{"formula": "ordered Hf₁.₅Ti₀.₅Pt₃", "sg": "Amm2, #38", "case": "+0.5% biaxial strain in the (001) plane", "xc": "mBEEF", "density of states N(E) averaged over approximately EF ± 0.2 eV [states/eV per atom]": 0.475}
{"formula": "HfAg", "sg": "P4/nmm, #129", "case": "+2.25% shear strain between [100] and [001]", "xc": "rMS-RPBEl", "density of states N(E) averaged over approximately EF ± 0.2 eV [states/eV per atom]": 0.529, "⟨vF⟩ [10⁵ m/s]": 4.806, "E(ε) − E(0) [meV atom⁻¹]": 2.431, "shear stress component [GPa]": 1.782}
{"formula": "ordered Hf₀.₅Zr₁.₅MoGe₂", "sg": "Amm2, #38", "xc": "OFR2", "density of states N(E) averaged over approximately EF ± 0.2 eV [states/eV per atom]": 0.322}
{"formula": "Ag₉Cu", "sg": "P4/m, #83", "case": "-1.5% biaxial strain in the (100) plane", "xc": "N12", "density of states N(E) averaged over approximately EF ± 0.2 eV [states/eV per atom]": 0.271}
{"formula": "PtCo₃", "sg": "Pm3̄m, #221", "xc": "TM", "density of states N(E) averaged over approximately EF ± 0.2 eV [states/eV per atom]": 1.072, "near-EF spin polarization [%]": -69.26, "maximum local spin moment [μ_B]": 1.798}
{"formula": "C₃Si₅", "sg": "Pmm2, #25", "xc": "DFT (r2SCAN)", "density of states N(E) averaged over approximately EF ± 0.2 eV [states/eV per atom]": 0.178}
{"formula": "Sc₆Sn₂C", "sg": "P3̄m1, #164", "xc": "r²SCAN+rVV10", "remark": "doubtful: the average over energy may be far from the value at the Fermi level itself, and can even change the other way", "density of states N(E) averaged over approximately EF ± 0.2 eV [states/eV per atom]": 1.198}
{"formula": "Ti3Nb", "sg": "Pmmn", "case": "+2.25% shear strain between [100] and [010]", "xc": "TM", "density of states N(E) averaged over approximately EF ± 0.2 eV [states/eV per atom]": 1.282}
{"formula": "NbS₂", "sg": "R3m, #160", "xc": "vdW-DF-cx", "density of states N(E) averaged over approximately EF ± 0.2 eV [states/eV per atom]": 0.668}
{"formula": "L12 SnNi3", "sg": "Pm-3m", "xc": "hybrid DFT (HSE06)", "density of states N(E) averaged over approximately EF ± 0.2 eV [states/eV per atom]": 0.359, "⟨vF⟩ [10⁵ m/s]": 3.501}
{"formula": "TiMoIr₂Co₄", "sg": "Cmmm, #65", "xc": "DFT-PBEsol", "density of states N(E) averaged over approximately EF ± 0.2 eV [states/eV per atom]": 0.732}
{"formula": "V₂Ni₃", "sg": "Cmcm, #63", "xc": "AM05", "density of states N(E) averaged over approximately EF ± 0.2 eV [states/eV per atom]": 1.225, "near-EF spin polarization [%]": -10.42, "maximum local spin moment [μ_B]": 0.421}
{"formula": "BaTaO₃", "sg": "Pm3̄m, #221", "xc": "DFT (r2SCAN)", "density of states N(E) averaged over approximately EF ± 0.2 eV [states/eV per atom]": 0.236, "Hill shear modulus [GPa]": 101.7, "polycrystalline Young's modulus (Hill) [GPa]": 260.0, "elastic tensor component C11 [GPa]": 377.0, "elastic tensor component C12 [GPa]": 105.3, "elastic tensor component C44 [GPa]": 83.62}
{"formula": "cubic V₃Si", "case": "+0.75% uniaxial strain along [111]", "xc": "DFT (LDA)", "density of states N(E) averaged over approximately EF ± 0.2 eV [states/eV per atom]": 1.534}
{"formula": "CaIrGaSn", "sg": "Cmc21", "case": "at 2 GPa", "xc": "optB88-vdW", "density of states N(E) averaged over approximately EF ± 0.2 eV [states/eV per atom]": 0.475}
{"formula": "In2Se", "sg": "P63/mmc", "xc": "BEEF-vdW", "density of states N(E) averaged over approximately EF ± 0.2 eV [states/eV per atom]": 0.327}
{"formula": "Fe₂CoPd₃Ni₂", "sg": "R3m, #160", "case": "at 3 GPa", "xc": "DFT (r2SCAN)", "density of states N(E) averaged over approximately EF ± 0.2 eV [states/eV per atom]": 0.911, "near-EF spin polarization [%]": -66.51, "maximum local spin moment [μ_B]": 3.120}
{"formula": "Cr₂Ir", "sg": "Fd3̄m, #227", "xc": "r²SCAN+rVV10", "density of states N(E) averaged over approximately EF ± 0.2 eV [states/eV per atom]": 0.680}
{"formula": "CaFeNiSi₂", "sg": "I4̄m2, #119", "xc": "DFT (r2SCAN)", "remark": "doubtful: the average over energy may be far from the value at the Fermi level itself, and can even change the other way", "density of states N(E) averaged over approximately EF ± 0.2 eV [states/eV per atom]": 0.386}
{"formula": "RuCo2CuAl4", "sg": "I4/mmm", "case": "+0.75% biaxial strain in the (001) plane", "xc": "MS-PBEl", "density of states N(E) averaged over approximately EF ± 0.2 eV [states/eV per atom]": 0.337}
{"formula": "Pt₂Pb₅", "sg": "R3̄m, #166", "case": "on the lattice of Pt2Sn5", "xc": "DFT-PBEsol", "density of states N(E) averaged over approximately EF ± 0.2 eV [states/eV per atom]": 0.420, "Hill shear modulus [GPa]": 26.58, "polycrystalline Young's modulus (Hill) [GPa]": 74.56, "elastic tensor component C11 [GPa]": 159.9, "elastic tensor component C12 [GPa]": 116.4, "elastic tensor component C13 [GPa]": 108.0}
{"formula": "ScPt₅As", "sg": "P4/mmm, #123", "case": "on the lattice of YPt5As", "xc": "DFT-PBEsol", "density of states N(E) averaged over approximately EF ± 0.2 eV [states/eV per atom]": 0.236, "Hill shear modulus [GPa]": 66.13, "polycrystalline Young's modulus (Hill) [GPa]": 175.5, "elastic tensor component C11 [GPa]": 247.1, "elastic tensor component C12 [GPa]": 137.8, "elastic tensor component C13 [GPa]": 128.9}
{"formula": "Cu", "experiment": "shear modulus = 45 GPa (approximate), Young's modulus = 120 GPa (fcc), C11 = 168.3 GPa (fcc), C12 = 121 GPa (fcc, single crystal)", "xc": "BEEF-vdW", "density of states N(E) averaged over approximately EF ± 0.2 eV [states/eV per atom]": 0.300, "⟨vF⟩ [10⁵ m/s]": 11.16, "Hill shear modulus [GPa]": 46.53, "polycrystalline Young's modulus (Hill) [GPa]": 123.8, "elastic tensor component C11 [GPa]": 153.8, "elastic tensor component C12 [GPa]": 106.1}
{"formula": "Fe₂AlB₂ MAB phase", "experiment": "ordered moment = 1.22 μB (for Fe, 5 K, SQUID saturation magnetization per Fe atom)", "xc": "TM", "density of states N(E) averaged over approximately EF ± 0.2 eV [states/eV per atom]": 0.335, "near-EF spin polarization [%]": -5.92, "maximum local spin moment [μ_B]": 1.349}